Calculated properties

When unstrained Se (trigonal selenium, P3121) is measured, the highest zone-centre phonon is 237 cm⁻¹ (single crystal, A1, Raman).
Task: estimate the vdW-DF2 result for trigonal selenium (-0.75% biaxial strain in the (10-10) plane) (remark: without LO-TO splitting).
Answer: highest phonon wavenumber at q = 0 (without LO–TO splitting) 199 cm-1

Task: estimate the PET-MAD-S 1.6 (machine-learned potential) result for ordered Al₀.₇₅In₀.₂₅Se (#221) (-0.8% uniaxial strain along [110]) (remark: without LO-TO splitting).
Answer: highest phonon wavenumber at q = 0 (without LO–TO splitting) 194 cm-1

In the lab, NiS2 (Pa-3) shows a highest zone-centre phonon of 490 cm⁻¹ (Raman).
Q: What does r2SCAN+D3(BJ) give for NiS₂ (nickel disulfide) (#164) (remark: without LO-TO splitting)?
A: The highest phonon wavenumber at q = 0 (without LO–TO splitting) is 365 cm-1.

Task: estimate the B3LYP result for Mg₂BN₂Cl (#15) (on the lattice of Mg2BN2Br) (remark: without LO-TO splitting).
Answer: highest phonon wavenumber at q = 0 (without LO–TO splitting) 1709 cm-1

Q: What does DFT-r2SCAN give for Ba₃SSe₂ (#71) (remark: without LO-TO splitting)?
A: The highest phonon wavenumber at q = 0 (without LO–TO splitting) is 179 cm-1.

Task: estimate the DFT-PBEsol result for Cs₂TeBr₄I₂ (#139) (remark: without LO-TO splitting).
Answer: highest phonon wavenumber at q = 0 (without LO–TO splitting) 188 cm-1

Q: What does r2SCAN+D3(BJ)-ATM give for BaLuO₆Br (#149) (at 9 GPa) (remark: without LO-TO splitting)?
A: The highest phonon wavenumber at q = 0 (without LO–TO splitting) is 688 cm-1.

Task: estimate the DFT-HSE06 result for RuNi (R-3m) (remark: without LO-TO splitting).
Answer: highest phonon wavenumber at q = 0 (without LO–TO splitting) 205 cm-1

Task: estimate the DFT-HSE06 result for Lu₂MnCo₂ (#71) (remark: doubtful: it relaxed to a cell whose proportions differ from the given one's by over 8%; without LO-TO splitting).
Answer: highest phonon wavenumber at q = 0 (without LO–TO splitting) 257 cm-1

Q: What does DFT-HSE06 give for Hf3TiRh4As4 (P-43m) (remark: without LO-TO splitting)?
A: The highest phonon wavenumber at q = 0 (without LO–TO splitting) is 262 cm-1.

Task: estimate the SevenNet-0 (machine-learned potential) result for Mo₃Si₄C₇ (#160) (remark: without LO-TO splitting).
Answer: highest phonon wavenumber at q = 0 (without LO–TO splitting) 870 cm-1

Q: What does PET-MAD-S 1.6+D3(BJ) (machine-learned potential) give for AlSbSiS (#156) (remark: without LO-TO splitting)?
A: The highest phonon wavenumber at q = 0 (without LO–TO splitting) is 479 cm-1.

Task: estimate the PET-OMat-S (machine-learned potential) result for Hf₂MoC₃ (#164) (remark: without LO-TO splitting).
Answer: highest phonon wavenumber at q = 0 (without LO–TO splitting) 645 cm-1

Task: estimate the HSE06+D3(BJ) result for SnPt₂S₄Se₂ (#156) (-1.5% uniaxial strain along [1-100]) (remark: without LO-TO splitting).
Answer: highest phonon wavenumber at q = 0 (without LO–TO splitting) 360 cm-1

Q: What does DFT-r2SCAN give for CdZn₃S₃Se (#25) (remark: without LO-TO splitting)?
A: The highest phonon wavenumber at q = 0 (without LO–TO splitting) is 319 cm-1.

Q: What does DFT-HSE06 give for Ba₃Ta₂O₈ (#166) (remark: without LO-TO splitting)?
A: The highest phonon wavenumber at q = 0 (without LO–TO splitting) is 892 cm-1.